First-principles data

* AgCuTi2 [P3m1]: DFT (r2SCAN) ΔE$_f$ 0.1 eV/atom
* YGa$_2$ intermetallic [P6/mmm]: PET-OMat-S (machine-learned potential) ΔE$_f$ -0.7 eV/atom [experiment: formation enthalpy -204 kJ/mol (give or take 0.024, by direct synthesis calorimetry)]